{"compound": "BiPtGd", "space_group": "F-43m, no. 216", "method": "PBE", "volume [Å³ per atom]": 26.1}
{"compound": "Al2Fe3Si3", "space_group": "P-1, no. 2", "method": "PBEsol", "volume [Å³ per atom]": 11.9, "measured": "volume = 12.54 Å³/atom (293 K, diffraction)"}